Simulation summary

L10 CuNi (under uniaxial strain of -0.5% in the [110] direction) was studied in PET-OMat-S (machine-learned potential), where its volume equals 11 Å³ per atom.
NiLiOS in R3m (at 4 gigapascals) was studied in PBEsol, where its density of states within about 0.2 eV of the Fermi level equals 0.551 states/eV per atom and its mean Fermi velocity equals 2.844 10⁵ m/s.
Within WC, SnGe in Pmna (+1% biaxial strain in the (001) plane, other dimensions held) is found to have a density of states within about 0.2 eV of the Fermi level of 0.101 states/eV per atom, an energy relative to the unstrained cell of 2.048 meV/atom and a mean in-plane stress, positive in tension of 1.071 GPa.
Within PBEsol, B2 AlFe ((001) plane strained biaxially by -1.2%) is found to have a density of states within about 0.2 eV of the Fermi level of 1.054 states/eV per atom, a mean Fermi velocity of 3.210 10⁵ m/s, a spin polarisation near the Fermi level of -72.91 %, a largest spin moment on one atom of 0.727 μB, an energy relative to the unstrained cell of 2.952 meV/atom and a mean in-plane stress, positive in tension of -3.341 GPa. Experimentally, unstrained AlFe (Pm-3m) has an ordered moment of 0 μB (for Fe).